Computed values

| Compound | Symmetry | System | Functional | Calculated direct band gap [eV] | experimental value |
|---|---|---|---|---|---|
| SnPtS$_2$Se$_2$ | P3m1 | - | LAK | 1.449 | - |
| Ca2Mg4AsBi3 | Cm | +2.4% uniaxial strain along [001], other dimensions held | SCAN | 0.526 | - |
| beta-Si$_3$N$_4$ | - | started as P63 | RPBE+D3 | 4.556 | Si3N4 (cubic spinel, Fd-3m): band gap 4.8 eV (powder, soft X-ray absorption and emission spectroscopy) |
| GeSi$_2$N$_4$ | Pm | - | GFN1-xTB (tight binding) | 4.178 | - |
| Ba$_2$CaWO$_6$ | Fm-3m | - | HSE06@PBE | 4.670 | Ba2CaWO6 (I4/m): optical gap 3.6 eV (at room temperature, from the onset of optical absorption) |
| Cs$_2$GeCl$_3$I$_3$ | R3m | +1.5% uniaxial strain along [0001] | HSE | 1.091 | - |
| tetragonal TlInTe$_2$ | - | - | r²SCAN | 1.069 | - |
| Y$_2$C$_2$N$_4$O | C2/c | +1% biaxial strain in the (001) plane, other dimensions held | HSE06@PBE | 4.976 | - |